Relaxed structures from a DFT study of Fe on Ge's site in Ge (Fd-3m)

They can include metastable forms and reference structures, such as a clean host or a free molecule. Learned potentials proposed many of the starting structures, and made any amorphous part.

A periodic cell (FeGe127, net moment 4 μB), relaxed in r2SCAN:
128
Lattice="11.353 -11.353 0 11.353 0 11.353 0 -11.353 11.353" pbc="T T T"
Ge 10.671 -9.25 2.146
Ge 7.815 -6.395 2.135
Ge 4.958 -3.538 2.135
Ge 2.105 -0.68 2.146
Ge 12.067 -13.48 3.549
Ge 6.386 -7.808 3.546
Ge 3.544 -4.967 3.546
Ge 9.224 -10.638 3.55
Ge 10.64 -12.066 4.971
Ge 7.799 -9.224 4.973
Ge 13.49 -9.219 4.973
Ge 4.968 -6.386 4.965
Ge 10.644 -6.377 4.973
Ge 2.129 -3.554 4.973
Ge 7.807 -3.546 4.962
Ge 4.978 -0.709 4.974
Ge 12.061 -16.318 6.39
Ge 9.222 -13.483 6.391
Ge 14.905 -13.484 6.383
Ge 6.386 -10.643 6.389
Ge 12.064 -10.643 6.383
Ge 3.547 -7.805 6.383
Ge 9.223 -7.802 6.384
Ge 6.389 -4.966 6.382
Ge 10.644 -14.901 7.809
Ge 7.804 -12.061 7.807
Ge 13.486 -12.062 7.801
Ge 4.962 -9.227 7.803
Ge 10.646 -9.221 7.801
Ge 16.326 -9.22 7.807
Ge 2.126 -6.392 7.804
Ge 7.806 -6.382 7.809
Ge 13.485 -6.38 7.807
Ge 4.972 -3.548 7.807
Ge 10.646 -3.538 7.802
Ge 7.814 -0.706 7.801
Ge 12.082 -19.169 9.231
Ge 9.225 -16.322 9.226
Ge 14.903 -16.326 9.22
Ge 6.385 -13.48 9.227
Ge 12.069 -13.481 9.225
Ge 17.749 -13.481 9.221
Ge 3.538 -10.621 9.23
Ge 9.224 -10.638 9.224
Ge 14.906 -10.645 9.224
Ge 6.379 -7.803 9.221
Ge 12.061 -7.799 9.224
Ge 9.226 -4.957 9.222
Ge 10.653 -17.745 10.639
Ge 7.808 -14.899 10.646
Ge 13.484 -14.906 10.639
Ge 4.96 -12.052 10.638
Ge 10.647 -12.058 10.638
Ge 16.327 -12.064 10.64
Ge 7.8 -9.222 10.64
Ge 13.482 -9.224 10.635
Ge 19.164 -9.231 10.639
Ge 4.968 -6.385 10.649
Ge 10.643 -6.379 10.641
Ge 16.32 -6.385 10.646
Ge 7.806 -3.547 10.65
Ge 13.475 -3.54 10.64
Ge 2.082 -9.273 10.691
Ge 10.686 -0.664 10.684
Ge 14.891 -19.168 12.032
Ge 20.588 -13.471 12.033
Fe 12.06 -21.999 12.09
Ge 9.25 -19.182 12.056
Ge 6.387 -16.319 12.057
Ge 12.067 -16.325 12.064
Ge 17.74 -16.319 12.055
Ge 3.525 -13.455 12.056
Ge 9.229 -13.477 12.062
Ge 14.904 -13.484 12.059
Ge 6.38 -10.64 12.064
Ge 12.065 -10.64 12.063
Ge 17.744 -10.645 12.065
Ge 9.221 -7.801 12.058
Ge 14.898 -7.807 12.062
Ge 12.061 -4.962 12.065
Ge 13.489 -17.749 13.475
Ge 10.648 -14.899 13.475
Ge 16.324 -14.902 13.478
Ge 7.808 -12.057 13.475
Ge 13.486 -12.062 13.477
Ge 19.17 -12.067 13.474
Ge 4.957 -9.217 13.476
Ge 10.643 -9.22 13.477
Ge 16.321 -9.225 13.476
Ge 7.804 -6.382 13.479
Ge 13.48 -6.386 13.477
Ge 10.639 -3.536 13.474
Ge 14.904 -22 14.905
Ge 12.062 -19.158 14.904
Ge 17.738 -19.159 14.896
Ge 9.229 -16.319 14.896
Ge 14.9 -16.32 14.896
Ge 20.58 -16.315 14.897
Ge 6.388 -13.477 14.896
Ge 12.065 -13.48 14.899
Ge 17.742 -13.478 14.896
Ge 9.226 -10.641 14.9
Ge 14.902 -10.642 14.9
Ge 12.063 -7.804 14.901
Ge 16.322 -17.737 16.315
Ge 13.483 -14.899 16.318
Ge 19.16 -14.898 16.315
Ge 10.65 -12.057 16.317
Ge 16.323 -12.06 16.318
Ge 7.806 -9.223 16.318
Ge 13.479 -9.227 16.318
Ge 10.645 -6.383 16.318
Ge 17.741 -21.994 17.742
Ge 14.907 -19.152 17.744
Ge 20.581 -19.158 17.738
Ge 12.066 -16.318 17.741
Ge 17.74 -16.317 17.735
Ge 9.227 -13.48 17.731
Ge 14.902 -13.478 17.738
Ge 12.064 -10.642 17.746
Ge 19.16 -17.737 19.154
Ge 16.322 -14.897 19.156
Ge 13.484 -12.061 19.168
Ge 10.644 -9.223 19.169
Ge 20.586 -22.014 20.582
Ge 17.744 -19.155 20.578
Ge 14.904 -16.314 20.579
Ge 12.047 -13.471 20.583

A periodic cell (FeGe127, charge -1, net moment 3 μB), relaxed in r2SCAN:
128
Lattice="11.353 -11.353 0 11.353 0 11.353 0 -11.353 11.353" pbc="T T T"
Ge 10.726 -9.292 2.125
Ge 7.823 -6.4 2.121
Ge 4.951 -3.533 2.122
Ge 2.051 -0.636 2.129
Ge 12.078 -13.48 3.547
Ge 9.239 -10.636 3.538
Ge 6.391 -7.809 3.541
Ge 3.547 -4.968 3.542
Ge 10.641 -12.07 4.961
Ge 7.806 -9.231 4.962
Ge 13.487 -9.214 4.965
Ge 4.967 -6.391 4.959
Ge 10.646 -6.377 4.966
Ge 2.125 -3.558 4.966
Ge 7.803 -3.546 4.959
Ge 4.967 -0.703 4.963
Ge 12.066 -16.322 6.385
Ge 9.227 -13.483 6.387
Ge 14.903 -13.485 6.378
Ge 6.388 -10.642 6.383
Ge 12.063 -10.643 6.377
Ge 3.548 -7.808 6.382
Ge 9.222 -7.802 6.378
Ge 6.385 -4.969 6.381
Ge 10.643 -14.908 7.802
Ge 7.801 -12.066 7.801
Ge 13.483 -12.063 7.795
Ge 4.962 -9.233 7.8
Ge 10.644 -9.224 7.795
Ge 16.325 -9.221 7.801
Ge 2.124 -6.391 7.798
Ge 7.803 -6.389 7.805
Ge 13.484 -6.378 7.802
Ge 4.968 -3.548 7.803
Ge 10.647 -3.545 7.795
Ge 7.81 -0.703 7.799
Ge 12.102 -19.171 9.232
Ge 9.227 -16.327 9.227
Ge 14.902 -16.326 9.219
Ge 6.378 -13.478 9.227
Ge 12.065 -13.483 9.22
Ge 17.745 -13.482 9.22
Ge 3.531 -10.617 9.231
Ge 9.222 -10.641 9.219
Ge 14.904 -10.646 9.219
Ge 6.378 -7.807 9.222
Ge 12.061 -7.803 9.219
Ge 9.223 -4.963 9.218
Ge 10.655 -17.757 10.633
Ge 7.806 -14.9 10.639
Ge 13.482 -14.904 10.638
Ge 4.946 -12.055 10.637
Ge 10.644 -12.061 10.635
Ge 16.326 -12.061 10.639
Ge 7.8 -9.226 10.64
Ge 13.483 -9.224 10.634
Ge 19.178 -9.232 10.636
Ge 4.968 -6.384 10.647
Ge 10.644 -6.383 10.638
Ge 16.322 -6.385 10.638
Ge 7.803 -3.553 10.645
Ge 13.471 -3.529 10.633
Ge 2.072 -9.287 10.702
Ge 10.694 -0.652 10.695
Ge 14.887 -19.168 12.014
Ge 17.739 -16.321 12.048
Ge 20.588 -13.476 12.012
Fe 12.058 -22.004 12.063
Ge 9.272 -19.201 12.07
Ge 6.386 -16.319 12.057
Ge 12.067 -16.332 12.06
Ge 9.226 -13.48 12.062
Ge 14.904 -13.484 12.059
Ge 3.5 -13.439 12.072
Ge 6.371 -10.64 12.062
Ge 12.064 -10.643 12.06
Ge 17.753 -10.647 12.061
Ge 9.222 -7.803 12.059
Ge 14.901 -7.806 12.06
Ge 12.059 -4.957 12.06
Ge 13.491 -17.757 13.471
Ge 10.65 -14.904 13.47
Ge 16.326 -14.904 13.475
Ge 7.802 -12.057 13.47
Ge 13.484 -12.064 13.476
Ge 19.182 -12.071 13.467
Ge 4.945 -9.214 13.468
Ge 10.643 -9.223 13.476
Ge 16.324 -9.229 13.471
Ge 7.801 -6.382 13.475
Ge 13.478 -6.384 13.47
Ge 10.638 -3.528 13.469
Ge 14.889 -22.001 14.894
Ge 12.052 -19.158 14.901
Ge 17.735 -19.163 14.89
Ge 9.226 -16.319 14.894
Ge 14.897 -16.323 14.89
Ge 20.583 -16.314 14.889
Ge 6.382 -13.477 14.893
Ge 12.063 -13.483 14.899
Ge 17.747 -13.477 14.889
Ge 9.224 -10.644 14.899
Ge 14.903 -10.643 14.899
Ge 12.065 -7.804 14.9
Ge 16.319 -17.739 16.309
Ge 13.483 -14.903 16.315
Ge 19.162 -14.899 16.31
Ge 10.649 -12.058 16.317
Ge 16.325 -12.064 16.314
Ge 7.804 -9.222 16.314
Ge 13.478 -9.231 16.318
Ge 10.643 -6.383 16.314
Ge 17.738 -21.997 17.735
Ge 14.903 -19.154 17.741
Ge 20.582 -19.161 17.737
Ge 12.06 -16.319 17.737
Ge 17.741 -16.32 17.73
Ge 9.223 -13.482 17.732
Ge 14.899 -13.478 17.737
Ge 12.062 -10.645 17.752
Ge 19.16 -17.738 19.151
Ge 16.322 -14.901 19.151
Ge 13.48 -12.068 19.172
Ge 10.646 -9.219 19.172
Ge 20.591 -22.024 20.581
Ge 17.748 -19.161 20.579
Ge 14.899 -16.311 20.58
Ge 12.023 -13.472 20.582

A periodic cell (FeGe127, charge -2, net moment 2 μB), relaxed in r2SCAN:
128
Lattice="11.353 -11.353 0 11.353 0 11.353 0 -11.353 11.353" pbc="T T T"
Ge 10.726 -9.307 2.008
Ge 7.811 -6.39 2.113
Ge 4.968 -3.546 2.119
Ge 2.05 -0.63 2.065
Ge 12.112 -13.466 3.538
Ge 9.262 -10.617 3.513
Ge 6.397 -7.805 3.543
Ge 3.555 -4.964 3.549
Ge 10.648 -12.069 4.947
Ge 13.488 -9.228 4.947
Ge 7.821 -9.235 4.955
Ge 4.968 -6.394 4.964
Ge 10.656 -6.401 4.955
Ge 2.123 -3.549 4.966
Ge 7.814 -3.549 4.965
Ge 4.969 -0.702 4.968
Ge 12.075 -16.319 6.383
Ge 9.231 -13.472 6.384
Ge 14.906 -13.486 6.381
Ge 6.386 -10.635 6.381
Ge 12.061 -10.641 6.372
Ge 3.548 -7.806 6.389
Ge 9.226 -7.805 6.376
Ge 6.386 -4.967 6.38
Ge 10.643 -14.906 7.802
Ge 7.799 -12.062 7.805
Ge 13.482 -12.061 7.797
Ge 4.96 -9.233 7.813
Ge 10.648 -9.224 7.801
Ge 16.326 -9.223 7.802
Ge 2.119 -6.387 7.803
Ge 7.808 -6.387 7.8
Ge 13.484 -6.376 7.805
Ge 4.967 -3.548 7.808
Ge 10.654 -3.54 7.812
Ge 7.806 -0.699 7.803
Ge 12.095 -19.173 9.23
Ge 9.23 -16.323 9.231
Ge 14.903 -16.329 9.22
Ge 6.372 -13.469 9.235
Ge 12.067 -13.484 9.219
Ge 17.748 -13.483 9.22
Ge 9.221 -10.639 9.22
Ge 14.905 -10.646 9.219
Ge 6.382 -7.801 9.216
Ge 12.061 -7.797 9.222
Ge 9.223 -4.961 9.217
Ge 3.51 -10.611 9.251
Ge 10.643 -17.762 10.637
Ge 7.796 -14.903 10.642
Ge 13.482 -14.909 10.644
Ge 10.641 -12.067 10.64
Ge 16.328 -12.063 10.645
Ge 7.799 -9.223 10.644
Ge 13.487 -9.219 10.64
Ge 19.18 -9.222 10.637
Ge 10.644 -6.377 10.645
Ge 16.323 -6.376 10.641
Ge 13.483 -3.51 10.649
Ge 4.932 -12.062 10.651
Ge 2.012 -9.295 10.716
Ge 4.962 -6.396 10.651
Ge 7.817 -3.541 10.65
Ge 10.714 -0.59 10.716
Ge 14.868 -19.189 12.027
Ge 20.608 -13.446 12.026
Fe 12.081 -22.014 12.066
Ge 9.243 -19.176 12.09
Ge 6.388 -16.32 12.075
Ge 12.068 -16.343 12.057
Ge 17.739 -16.317 12.052
Ge 3.529 -13.461 12.116
Ge 9.219 -13.485 12.063
Ge 14.907 -13.487 12.059
Ge 6.365 -10.637 12.057
Ge 12.062 -10.642 12.055
Ge 17.761 -10.646 12.058
Ge 9.219 -7.798 12.058
Ge 14.904 -7.798 12.063
Ge 12.058 -4.941 12.057
Ge 13.488 -17.764 13.485
Ge 10.649 -14.913 13.473
Ge 16.326 -14.907 13.487
Ge 7.792 -12.059 13.475
Ge 13.487 -12.063 13.478
Ge 19.183 -12.066 13.485
Ge 4.935 -9.23 13.486
Ge 10.642 -9.22 13.479
Ge 16.332 -9.227 13.473
Ge 7.801 -6.379 13.485
Ge 13.478 -6.37 13.474
Ge 10.649 -3.513 13.486
Ge 14.886 -22.044 14.891
Ge 12.037 -19.195 14.866
Ge 17.728 -19.164 14.888
Ge 9.226 -16.329 14.897
Ge 14.898 -16.328 14.897
Ge 20.585 -16.306 14.888
Ge 6.384 -13.486 14.903
Ge 12.062 -13.486 14.893
Ge 17.747 -13.478 14.895
Ge 9.219 -10.645 14.895
Ge 14.906 -10.639 14.896
Ge 12.065 -7.796 14.895
Ge 16.322 -17.743 16.323
Ge 13.486 -14.903 16.32
Ge 19.164 -14.898 16.322
Ge 10.647 -12.061 16.318
Ge 16.326 -12.064 16.32
Ge 7.801 -9.22 16.317
Ge 13.48 -9.225 16.319
Ge 10.643 -6.376 16.318
Ge 17.742 -22.005 17.734
Ge 14.893 -19.163 17.736
Ge 20.584 -19.161 17.734
Ge 12.056 -16.317 17.732
Ge 17.742 -16.319 17.74
Ge 9.227 -13.48 17.741
Ge 14.896 -13.473 17.74
Ge 12.061 -10.64 17.746
Ge 19.164 -17.742 19.16
Ge 16.32 -14.895 19.159
Ge 13.481 -12.062 19.173
Ge 10.64 -9.22 19.171
Ge 20.592 -22.026 20.583
Ge 17.744 -19.161 20.583
Ge 14.892 -16.302 20.586
Ge 12.03 -13.442 20.604

A periodic cell (FeGe127, charge -1, net moment 3 μB), relaxed in r2SCAN:
128
Lattice="11.353 -11.353 0 11.353 0 11.353 0 -11.353 11.353" pbc="T T T"
Ge 10.697 -9.264 2.048
Ge 7.803 -6.38 2.117
Ge 4.968 -3.55 2.122
Ge 2.068 -0.663 2.08
Ge 12.102 -13.482 3.542
Ge 9.259 -10.637 3.516
Ge 6.397 -7.807 3.542
Ge 3.555 -4.971 3.548
Ge 10.654 -12.071 4.95
Ge 7.822 -9.232 4.953
Ge 13.483 -9.225 4.951
Ge 4.97 -6.395 4.965
Ge 10.647 -6.387 4.96
Ge 2.129 -3.555 4.967
Ge 7.809 -3.547 4.966
Ge 4.963 -0.705 4.962
Ge 12.067 -16.322 6.378
Ge 9.23 -13.479 6.38
Ge 14.905 -13.487 6.383
Ge 6.386 -10.646 6.378
Ge 12.062 -10.641 6.376
Ge 3.544 -7.812 6.385
Ge 9.226 -7.805 6.378
Ge 6.387 -4.97 6.383
Ge 10.644 -14.905 7.8
Ge 7.802 -12.066 7.803
Ge 13.482 -12.063 7.797
Ge 4.958 -9.232 7.81
Ge 10.644 -9.225 7.801
Ge 16.325 -9.225 7.8
Ge 2.124 -6.38 7.793
Ge 7.805 -6.391 7.803
Ge 13.483 -6.381 7.802
Ge 4.971 -3.548 7.807
Ge 10.648 -3.546 7.803
Ge 7.809 -0.701 7.803
Ge 12.085 -19.153 9.222
Ge 9.226 -16.322 9.225
Ge 14.9 -16.324 9.218
Ge 6.374 -13.475 9.227
Ge 12.065 -13.485 9.218
Ge 17.749 -13.482 9.222
Ge 3.515 -10.632 9.25
Ge 9.22 -10.641 9.219
Ge 14.905 -10.646 9.218
Ge 6.379 -7.807 9.22
Ge 12.061 -7.801 9.218
Ge 9.225 -4.967 9.216
Ge 10.64 -17.749 10.64
Ge 7.798 -14.902 10.638
Ge 13.483 -14.904 10.643
Ge 10.641 -12.065 10.636
Ge 16.327 -12.063 10.642
Ge 7.8 -9.225 10.642
Ge 13.486 -9.222 10.636
Ge 19.176 -9.219 10.642
Ge 4.964 -6.387 10.643
Ge 10.644 -6.384 10.641
Ge 16.324 -6.38 10.638
Ge 7.813 -3.551 10.643
Ge 13.484 -3.528 10.647
Ge 4.941 -12.067 10.653
Ge 2.053 -9.246 10.683
Ge 10.688 -0.642 10.691
Ge 14.882 -19.168 12.04
Ge 20.598 -13.47 12.038
Fe 12.08 -22.004 12.058
Ge 9.233 -19.16 12.087
Ge 6.385 -16.318 12.067
Ge 12.067 -16.332 12.057
Ge 17.739 -16.319 12.057
Ge 3.536 -13.478 12.104
Ge 9.22 -13.484 12.057
Ge 14.904 -13.482 12.058
Ge 6.37 -10.638 12.057
Ge 12.063 -10.643 12.051
Ge 17.755 -10.645 12.057
Ge 9.221 -7.803 12.056
Ge 14.905 -7.801 12.058
Ge 12.058 -4.955 12.056
Ge 13.484 -17.75 13.485
Ge 10.646 -14.907 13.471
Ge 16.325 -14.902 13.481
Ge 7.795 -12.062 13.471
Ge 13.482 -12.062 13.475
Ge 19.175 -12.068 13.477
Ge 4.942 -9.226 13.481
Ge 10.642 -9.226 13.475
Ge 16.329 -9.226 13.473
Ge 7.802 -6.386 13.48
Ge 13.481 -6.378 13.473
Ge 10.648 -3.532 13.486
Ge 14.884 -22.027 14.887
Ge 12.043 -19.174 14.881
Ge 17.731 -19.164 14.892
Ge 9.224 -16.321 14.895
Ge 14.902 -16.322 14.896
Ge 20.58 -16.318 14.892
Ge 6.384 -13.485 14.9
Ge 12.061 -13.484 14.891
Ge 17.746 -13.48 14.896
Ge 9.221 -10.648 14.891
Ge 14.905 -10.642 14.891
Ge 12.064 -7.804 14.89
Ge 16.322 -17.74 16.32
Ge 13.484 -14.9 16.315
Ge 19.162 -14.902 16.318
Ge 10.647 -12.061 16.315
Ge 16.321 -12.065 16.315
Ge 7.804 -9.225 16.313
Ge 13.479 -9.23 16.313
Ge 10.643 -6.387 16.314
Ge 17.741 -22.003 17.731
Ge 14.898 -19.161 17.735
Ge 20.582 -19.164 17.734
Ge 12.063 -16.316 17.732
Ge 17.742 -16.32 17.739
Ge 9.228 -13.478 17.738
Ge 14.894 -13.474 17.739
Ge 12.059 -10.64 17.743
Ge 19.163 -17.743 19.156
Ge 16.317 -14.898 19.154
Ge 13.473 -12.064 19.169
Ge 10.644 -9.219 19.169
Ge 20.592 -22.014 20.587
Ge 17.743 -19.162 20.578
Ge 14.896 -16.311 20.579
Ge 12.038 -13.466 20.595

A periodic cell (FeGe53, charge -2, net moment 2 μB), relaxed in HSE06 with forces of up to 0.15 eV/Å left:
54
Lattice="8.5147 -8.5147 0 8.5147 0 8.5147 0 -8.5147 8.5147" pbc="T T T"
Ge 7.919 -6.507 2.123
Ge 4.965 -3.549 2.09
Ge 2.021 -0.583 2.125
Ge 9.252 -10.623 3.55
Ge 3.555 -4.958 3.546
Ge 6.397 -7.779 3.554
Ge 7.792 -9.236 4.962
Ge 4.961 -6.394 4.96
Ge 10.661 -6.369 4.966
Ge 2.118 -3.554 4.959
Ge 7.813 -3.544 4.957
Ge 4.971 -0.705 4.957
Ge 9.271 -13.498 6.395
Ge 12.071 -10.654 6.381
Ge 6.383 -10.65 6.4
Ge 3.536 -7.761 6.389
Ge 9.226 -7.804 6.382
Ge 6.375 -4.957 6.382
Ge 7.813 -12.089 7.79
Ge 4.944 -9.217 7.787
Ge 10.648 -9.228 7.801
Ge 7.801 -6.381 7.8
Ge 13.506 -6.392 7.787
Ge 4.967 -3.547 7.821
Ge 10.636 -3.518 7.791
Ge 2.056 -6.471 7.858
Ge 7.878 -0.622 7.853
Fe 9.223 -16.322 9.23
Ge 6.442 -13.539 9.245
Ge 12.039 -13.507 9.154
Ge 9.228 -10.661 9.23
Ge 3.493 -10.584 9.245
Ge 14.927 -10.615 9.152
Ge 6.368 -7.8 9.23
Ge 12.08 -7.807 9.229
Ge 9.222 -4.948 9.229
Ge 10.656 -12.098 10.63
Ge 7.806 -9.223 10.635
Ge 13.519 -9.233 10.63
Ge 4.934 -6.371 10.632
Ge 10.642 -6.387 10.636
Ge 7.798 -3.506 10.629
Ge 14.909 -13.479 12.04
Ge 12.061 -10.638 12.04
Ge 12.055 -16.338 12.071
Ge 9.204 -13.498 12.065
Ge 6.378 -10.654 12.057
Ge 9.224 -7.805 12.08
Ge 13.484 -12.06 13.46
Ge 10.654 -9.235 13.49
Ge 7.797 -6.374 13.49
Ge 14.91 -16.362 14.899
Ge 12.071 -13.469 14.917
Ge 9.178 -10.628 14.906

A periodic cell (FeGe53, charge -4), relaxed in HSE06 with forces of up to 0.12 eV/Å left:
54
Lattice="8.5147 -8.5147 0 8.5147 0 8.5147 0 -8.5147 8.5147" pbc="T T T"
Ge 8.06 -6.665 1.911
Ge 1.862 -0.442 1.914
Ge 4.957 -3.557 2.034
Ge 9.307 -10.557 3.479
Ge 6.467 -7.724 3.484
Ge 3.566 -4.946 3.555
Ge 7.791 -9.239 4.899
Ge 4.97 -6.413 4.932
Ge 10.649 -6.379 4.905
Ge 7.82 -3.569 4.925
Ge 2.097 -3.542 4.93
Ge 4.947 -0.7 4.925
Ge 9.312 -13.49 6.429
Ge 12.07 -10.668 6.371
Ge 6.398 -10.633 6.388
Ge 9.218 -7.81 6.354
Ge 3.542 -7.723 6.426
Ge 6.362 -4.958 6.371
Ge 7.8 -12.097 7.789
Ge 4.936 -9.231 7.788
Ge 10.641 -9.236 7.794
Ge 7.794 -6.387 7.795
Ge 13.498 -6.395 7.784
Ge 4.961 -3.553 7.816
Ge 10.634 -3.527 7.785
Ge 2.08 -6.448 7.946
Ge 7.843 -0.654 7.947
Fe 9.221 -16.327 8.963
Ge 12.062 -13.484 9.191
Ge 9.225 -10.672 9.241
Ge 14.894 -10.648 9.186
Ge 6.357 -7.803 9.242
Ge 12.078 -7.819 9.24
Ge 9.211 -4.95 9.241
Ge 6.464 -13.58 9.263
Ge 3.451 -10.563 9.264
Ge 10.641 -12.115 10.67
Ge 7.796 -9.233 10.657
Ge 13.523 -9.234 10.668
Ge 4.917 -6.386 10.672
Ge 10.637 -6.393 10.657
Ge 7.797 -3.503 10.667
Ge 11.969 -16.408 12.003
Ge 9.133 -13.582 11.997
Ge 14.92 -13.505 12.075
Ge 6.349 -10.683 12.065
Ge 12.036 -10.627 12.075
Ge 9.217 -7.813 12.118
Ge 13.477 -12.067 13.474
Ge 10.635 -9.233 13.561
Ge 7.799 -6.392 13.562
Ge 14.886 -16.418 14.936
Ge 12.042 -13.499 14.904
Ge 9.121 -10.651 14.943

A periodic cell (FeGe53, charge -4, net moment 2 μB), relaxed in HSE06 with forces of up to 0.14 eV/Å left:
54
Lattice="8.5147 -8.5147 0 8.5147 0 8.5147 0 -8.5147 8.5147" pbc="T T T"
Ge 7.877 -6.449 2.024
Ge 2.065 -0.634 2.021
Ge 4.959 -3.555 2.098
Ge 9.283 -10.606 3.508
Ge 6.423 -7.747 3.508
Ge 3.545 -4.971 3.565
Ge 7.81 -9.22 4.902
Ge 4.955 -6.424 4.947
Ge 10.628 -6.402 4.918
Ge 2.093 -3.558 4.945
Ge 7.819 -3.556 4.958
Ge 4.961 -0.693 4.957
Ge 9.274 -13.496 6.404
Ge 12.064 -10.677 6.383
Ge 6.396 -10.631 6.368
Ge 3.529 -7.757 6.406
Ge 9.21 -7.82 6.386
Ge 6.351 -4.969 6.384
Ge 7.796 -12.086 7.781
Ge 4.94 -9.235 7.782
Ge 10.647 -9.239 7.782
Ge 7.788 -6.385 7.785
Ge 13.495 -6.39 7.782
Ge 4.953 -3.563 7.825
Ge 10.637 -3.537 7.783
Ge 2.054 -6.46 7.854
Ge 7.884 -0.63 7.86
Fe 9.222 -16.319 9.207
Ge 12.024 -13.522 9.175
Ge 9.216 -10.666 9.227
Ge 14.922 -10.62 9.15
Ge 6.362 -7.818 9.228
Ge 12.065 -7.812 9.227
Ge 9.213 -4.965 9.229
Ge 6.392 -13.505 9.258
Ge 3.521 -10.639 9.259
Ge 10.638 -12.104 10.63
Ge 7.799 -9.232 10.632
Ge 13.52 -9.225 10.623
Ge 4.925 -6.394 10.632
Ge 10.634 -6.394 10.644
Ge 7.801 -3.509 10.625
Ge 12.028 -16.39 12.047
Ge 9.155 -13.515 12.047
Ge 14.897 -13.484 12.043
Ge 12.059 -10.644 12.043
Ge 6.37 -10.659 12.077
Ge 9.211 -7.817 12.095
Ge 13.476 -12.066 13.467
Ge 10.65 -9.242 13.499
Ge 7.788 -6.376 13.499
Ge 14.908 -16.383 14.921
Ge 12.039 -13.505 14.89
Ge 9.16 -10.638 14.921

A periodic cell (FeGe53, charge -2), relaxed in HSE06:
54
Lattice="8.5147 -8.5147 0 8.5147 0 8.5147 0 -8.5147 8.5147" pbc="T T T"
Ge 7.993 -6.577 1.928
Ge 1.937 -0.521 1.928
Ge 4.968 -3.545 2.087
Ge 9.266 -10.585 3.482
Ge 6.444 -7.76 3.482
Ge 3.561 -4.953 3.55
Ge 7.803 -9.225 4.922
Ge 4.986 -6.402 4.933
Ge 10.648 -6.382 4.929
Ge 7.827 -3.556 4.944
Ge 2.108 -3.532 4.935
Ge 4.954 -0.69 4.941
Ge 9.294 -13.483 6.436
Ge 6.402 -10.63 6.383
Ge 12.063 -10.647 6.372
Ge 9.224 -7.805 6.37
Ge 3.556 -7.735 6.431
Ge 6.384 -4.965 6.372
Ge 7.812 -12.066 7.792
Ge 4.965 -9.22 7.791
Ge 10.643 -9.225 7.796
Ge 7.805 -6.386 7.796
Ge 13.484 -6.388 7.792
Ge 4.963 -3.552 7.791
Ge 10.639 -3.543 7.794
Ge 2.169 -6.36 7.964
Ge 7.776 -0.723 8.011
Fe 9.232 -16.31 8.969
Ge 6.438 -13.532 9.229
Ge 12.118 -13.426 9.245
Ge 14.838 -10.706 9.245
Ge 3.497 -10.591 9.229
Ge 9.229 -10.645 9.238
Ge 6.383 -7.8 9.236
Ge 12.065 -7.809 9.237
Ge 9.221 -4.965 9.238
Ge 10.652 -12.059 10.665
Ge 7.81 -9.218 10.654
Ge 13.48 -9.233 10.664
Ge 4.968 -6.378 10.665
Ge 10.639 -6.392 10.656
Ge 7.795 -3.552 10.664
Ge 12.003 -16.361 12.002
Ge 9.186 -13.54 12.002
Ge 14.923 -13.505 12.109
Ge 6.376 -10.654 12.067
Ge 12.04 -10.619 12.109
Ge 9.224 -7.805 12.11
Ge 13.482 -12.061 13.487
Ge 10.634 -9.21 13.559
Ge 7.817 -6.399 13.559
Ge 12.05 -13.491 14.901
Ge 14.905 -16.385 14.96
Ge 9.16 -10.628 14.966

A periodic cell (FeGe53, charge -2, net moment 4 μB), relaxed in HSE06:
54
Lattice="8.5147 -8.5147 0 8.5147 0 8.5147 0 -8.5147 8.5147" pbc="T T T"
Ge 7.83 -6.383 2.085
Ge 4.967 -3.546 2.119
Ge 2.11 -0.702 2.088
Ge 9.272 -10.641 3.543
Ge 6.409 -7.76 3.531
Ge 3.553 -4.967 3.562
Ge 7.818 -9.218 4.927
Ge 10.636 -6.386 4.932
Ge 4.963 -6.41 4.965
Ge 2.112 -3.561 4.972
Ge 7.82 -3.536 4.971
Ge 4.97 -0.688 4.965
Ge 9.268 -13.493 6.409
Ge 12.071 -10.651 6.386
Ge 6.396 -10.631 6.371
Ge 3.536 -7.769 6.405
Ge 9.226 -7.803 6.383
Ge 6.376 -4.96 6.385
Ge 7.803 -12.071 7.785
Ge 4.952 -9.23 7.789
Ge 10.649 -9.225 7.8
Ge 2.068 -6.452 7.848
Ge 7.801 -6.383 7.8
Ge 13.497 -6.378 7.789
Ge 4.965 -3.55 7.825
Ge 10.647 -3.536 7.785
Ge 7.858 -0.649 7.84
Ge 6.386 -13.474 9.249
Ge 12.036 -13.501 9.167
Ge 3.547 -10.648 9.25
Ge 9.221 -10.65 9.227
Ge 14.926 -10.626 9.166
Ge 6.373 -7.808 9.226
Ge 12.077 -7.799 9.226
Ge 9.23 -4.959 9.226
Fe 9.218 -16.326 9.28
Ge 10.646 -12.083 10.631
Ge 7.805 -9.221 10.643
Ge 13.516 -9.223 10.626
Ge 4.937 -6.382 10.628
Ge 10.644 -6.388 10.643
Ge 7.808 -3.523 10.629
Ge 14.905 -13.485 12.046
Ge 12.065 -10.634 12.046
Ge 12.045 -16.356 12.051
Ge 9.184 -13.479 12.06
Ge 6.382 -10.642 12.076
Ge 9.225 -7.805 12.085
Ge 13.485 -12.059 13.46
Ge 10.65 -9.233 13.496
Ge 7.801 -6.374 13.496
Ge 14.91 -16.352 14.917
Ge 12.059 -13.487 14.887
Ge 9.184 -10.633 14.92
